Computed values

Formula  Symmetry  Case  Functional  Calculated band gap [eV]  experimental value
Na2O  Fm-3m  -  HSE06@PBE  3.51  -
orthorhombic ordered In0.2Al0.8P  Imm2  +2.25% shear strain between [100] and [001]  r²SCANh  2.21  -
CuSnAs  P63mc  -  HSE06 hybrid DFT  0.00  -
trigonal BaIrSnO6  P312  on the lattice of BaIrGeO6  HSE06 hybrid DFT  1.36  -
monoclinic ordered Zr0.5Ti0.5O2  C2  +3% biaxial strain in the (001) plane, other dimensions held  GW (G0W0 from PBE)  4.66  unstrained Zr0.5Ti0.5O2 (alloy, Pbcn): band gap 3.65 eV (diffuse reflectance at room temperature)
tetragonal TiNbAs  P4/nmm  on the lattice of ScNbAs  MS-PBEl  0.00  -
tetragonal Ag2CdZrS4  I-42m  -0.5% biaxial strain in the (100) plane  DD-r²SCANH  2.68  -
orthorhombic GaAlNAs  P2221  +2% biaxial strain in the (010) plane, other dimensions held  HSE06 hybrid DFT  0.00  -
monoclinic ScGa2  P21/m  -  HSE06 hybrid DFT  0.00  -
rhombohedral aluminum nitride  R3m  +1.6% uniaxial strain along [0001], other dimensions held  HSE06 hybrid DFT  5.14  unstrained AlN (2H, P63mc): band gap 6.2 eV (300 K)
orthorhombic InSnF5  Immm  -  DD-RSH-CAM  4.86  -
orthorhombic K2Na2MgZn3P4  Fmm2  +3% uniaxial strain along [100]  PBEsol+U  1.03  -
monoclinic Ra2MgCaSe4  P2/m  on the lattice of Ba2MgCaSe4  HSE06 hybrid DFT  2.55  -
rhombohedral ordered Hg0.2Zn0.8Te  R3m  +1.5% uniaxial strain along [1-100]  HSE06 hybrid DFT  1.22  -
tetragonal PtPdCuSn  I-4m2  -  HSEsol  0.00  -
monoclinic Zr2TaN3  C2/m  -  r2SCAN meta-GGA  0.00  -